Calculated properties

rVV10 run on GeBi2Te4 (R-3m), -1.2% uniaxial strain along [1-100] finished: volume = 33.8 Å³ per atom [observed: unstrained GeBi2Te4 (R-3m): volume = 29.61 Å³/atom (diffraction)]
DFT-LDA run on Ga2InSi (Pmmm), on the lattice of InGa2Al (remark: doubtful: the k-mesh, or the interpolation on it, may be too coarse) finished: density of states within about 0.2 eV of the Fermi level = 0.436 states/eV per atom, mean Fermi velocity = 9.759 10⁵ m/s
N12 run on Pb5Sb2OTe (P4/mmm) finished: lowest optical phonon at the zone centre (negative if imaginary) = -99.68 cm⁻¹
DFT (r2SCAN) run on Ag3Cl4Cu (I-42m), +3.6% biaxial strain in the (100) plane, other dimensions held finished: calculated smallest direct gap = 0.658 eV
hybrid DFT (HSE06) run on HI2K (C2/c) finished: calculated band gap = 4.69 eV
optB88-vdW run on GaLaSe2 (P21), at 4 GPa finished: volume = 24.3 Å³ per atom
SOGGA run on BaLa2Si4SrZn4 (C2/m) finished: energy of formation = -0.54 eV per atom
MACE-MPA-0 (machine-learned potential) run on Al3As2InN2 (Cm) finished: volume = 17.4 Å³ per atom